DFT results

- tetragonal Cs2YbCl4 (I4/mmm), -0.75% (001) biaxial strain: HSE06 hybrid DFT calculated lowest direct band-gap energy E_dir 2.768 eV, energy difference ΔE with respect to the unstrained lattice 0.567 meV atom⁻¹, average in-plane normal stress (+ tensile, − compressive) -0.331 GPa
- tetragonal In3AuBi4 (I-42m): rev-vdW-DF2 calculated band gap 0.0 eV
- rhombohedral HgZn4Se2Te3 (R3m), under uniaxial strain of -1.2% in the [11-20] direction: PET-OMat-S+D3(BJ) (machine-learned potential) (remark: without LO-TO splitting) highest optical phonon frequency at Γ 216 1/cm
- trigonal Mg2Y3In (P-3m1): MACE-MPA-0 (machine-learned potential) G_H 28.83 GPa, Young's modulus E in the Hill approximation 72.45 GPa, stiffness matrix element C11 99.46 GPa, stiffness matrix element C12 29.42 GPa, stiffness matrix element C13 20.09 GPa, stiffness matrix element C33 108.4 GPa
- monoclinic Hg2Zn2Se3S (C2): r²SCAN+D3(BJ)-ATM atomic volume 25 Å3/atom
- cubic FeSi (iron monosilicide) (Pm-3m): r2SCAN meta-GGA lattice parameter along the a axis 2.728 Å, theoretical density 6.865 g/cc, mean nearest-neighbor separation 2.362 Å, smallest separation between any iron atom and another atom 2.362 Å [observed: FeSi (Pm-3m): a = 2.77 Å (film, X-ray diffraction); FeSi (cubic, P213): density = 6.1 g/cm³ (298 K)]
- orthorhombic Rb2Li2CaZnSe4 (C222), shear strain of +2.25% between the [010] and [001] directions: r2SCAN meta-GGA (remark: without LO-TO splitting) highest optical phonon frequency at Γ 400 1/cm
- cubic ordered ZnS0.25Se0.75 (P-43m): r2SCAN meta-GGA lattice parameter along the a axis 5.596 Å, theoretical density 5.028 g/cc, mean nearest-neighbor separation 2.391 Å